First-principles data

GGA-PBEsol predicts that CrIn12 [Im-3, cubic] (remark: not the ground state) has an atomic volume of 24 A^3/atom.

HSE predicts that fcc Ti has an atomic volume of 17 A^3/atom. In experiments on Ti (P63/mmc), the volume is 17.64 Å³/atom (diffraction).

GFN1-xTB (tight binding) gives Al3BGaP5 [R3m, rhombohedral] an atomic volume of 20 A^3/atom.

r²SCAN gives S5Se2Zn7 [R-3m, rhombohedral] (4 GPa) an atomic volume of 16 A^3/atom.

PET-OMAD-S (machine-learned potential) gives SrMgSn2Se4 [Cmmm] (-1.5% biaxial strain in the (100) plane) an atomic volume of 25 A^3/atom.

GGA-PBEsol predicts that chalcopyrite As2GeZn [I-42d, tetragonal] (+2% isotropic strain within the (100) plane) has an atomic volume of 23 A^3/atom. In the lab, unstrained As2GeZn (I-42d) shows a volume of 22.40 Å³/atom (diffraction).

GGA-PBEsol predicts that Ti2FeNi9 [P4/mmm] has an atomic volume of 11 A^3/atom.

GGA-PBEsol predicts that ordered Si0.5Sn0.5 [P3m1, trigonal] has an atomic volume of 27 A^3/atom.

BEEF-vdW predicts that AgCu3Sr4 [Pmm2, orthorhombic] has an atomic volume of 30 A^3/atom.

GGA-PBEsol gives CoCu2MnTe4 [P-42m, tetragonal] an atomic volume of 23 A^3/atom.

rev-vdW-DF2 predicts that ordered In0.25Ga0.75S [R3m, rhombohedral] (4 GPa) has an atomic volume of 21 A^3/atom.

HSE predicts that layered perovskite K2O7SrTa2 (-2% strain applied along the [110] axis) has an atomic volume of 14 A^3/atom. In experiments on unstrained K2O7SrTa2 (I4/mmm), the volume is 14.42 Å³/atom (diffraction).